Formula & Space group & System & Functional & Remark & Result & experiment \\
\hline
pyrite-type PtP2 & Pa-3 & neutral Li interstitial, 24-atom cell, Pt-rich & revTPSS & doubtful: it includes the strain energy of another functional's geometry & E_form 1.6 eV & - \\
Sc2VN3 & P-3m1 & (10-10) surface, 10.5 Å film & PBE & - & work function 2.8 eV & - \\
VMoO5 & P4/n & - & rVV10 & - & net spin moment 0.1 μ_B/atom & - \\
Pb2Bi2Te5(010) slab & Cm & slab thickness = 6.3 Å & PBEsol & - & average nearest-neighbour interatomic distance 2.938 angstrom; separation of the film's two opposite outermost atomic planes 4.130 angstrom; shortest nearest-neighbor distance 2.856 angstrom & - \\
Zr2GeSiO8 & I-4 & - & PBE0@PBE & - & computed largest Eg near the Fermi energy 6.801 eV; computed HOMO-LUMO gap 6.801 eV & - \\
ZrTiSi2 & - & (100) slab, film thickness ~8 Å, plane indexed on the ordered lattice & WC & - & work function 3.8 eV & - \\
Ru2FeSi & Fm-3m & (110) surface, 4.2 Å film & PBE & - & surface energy per unit area 2.2 J/m² & - \\
InN(11-20) slab & - & slab thickness = 3.6 Å & PW91 & doubtful: it includes the strain energy of another functional's geometry & surface energy per unit area 1.1 J/m² & - \\
SnGe3Si8 & Cm & - & LDA & doubtful: it includes the strain energy of another functional's geometry & enthalpy of formation 0.1 eV atom⁻¹ & - \\
HfTiIr2Si4 & Pm & under +2% of biaxial strain in the (001) plane (on the ordered crystal's own axes) & AM05 & - & density of states within about 0.4 eV of the Fermi energy 0.529 states/eV per atom & - \\
VWN2 & Imm2 & - & PBEsol & - & atomic volume 9 A^3/atom & - \\
MgCdZn2O4 & Amm2 & - & MACE-MPA-0 (machine-learned potential) & - & atomic volume 14 A^3/atom & - \\
L12 FeNi3 & - & - & PBEsol & - & atomic volume 11 A^3/atom & volume = 11.14 Å³/atom (diffraction) \\
alpha-BeCl2 & Ibam & neutral interstitial Be, 30 atoms per supercell & HSE06@PBE & - & computed largest Eg near the Fermi energy 5.137 eV; computed HOMO-LUMO gap 5.137 eV & - \\
In4P2AsSb & Pmm2 & - & r²SCAN+D3(BJ)-ATM & - & atomic volume 28 A^3/atom & - \\
cubic Rb2Te & - & neutral Rb vacancy, Te-rich limit, 24-atom supercell & PBEsol & - & E_form 1.2 eV & - \\
Cd4Se3S & P-43m & - & Stillinger-Weber (force field) & - & bulk modulus 55 GPa & - \\
Ag3O4(010) slab & P21/c & slab thickness = 9.2 Å & PBEsol & - & density of states within about 0.2 eV of the Fermi energy 0.602 states/eV per atom & - \\
GaBSb2(11-20) slab & R3m & slab thickness = 6.1 Å & MS2 & - & ionization energy 4.2 eV & - \\
Pt4Se5Te3 & P3m1 & Bi replacing Te (site 1 of 3), substituted fraction x = 1/9 & PBE+D3(BJ) & - & density of states within about 0.4 eV of the Fermi energy 0.346 states/eV per atom & - \\
GeSn3O8 & P3 & - & MACE-MPA-0+D3(BJ) (machine-learned potential) & - & atomic volume 22 A^3/atom & - \\
RuNiGe2 & P21 & (001) surface, 9.5 Å film & PBEsol & - & computed band gap 0.0 eV & - \\
HfSn3Se6S2 & - & atomically thin sheet & PBEsol & - & electron affinity 5.8 eV & - \\
K12C2TeSe & P2/m & - & MACE-MPA-0 (machine-learned potential) & - & bulk modulus 10 GPa & - \\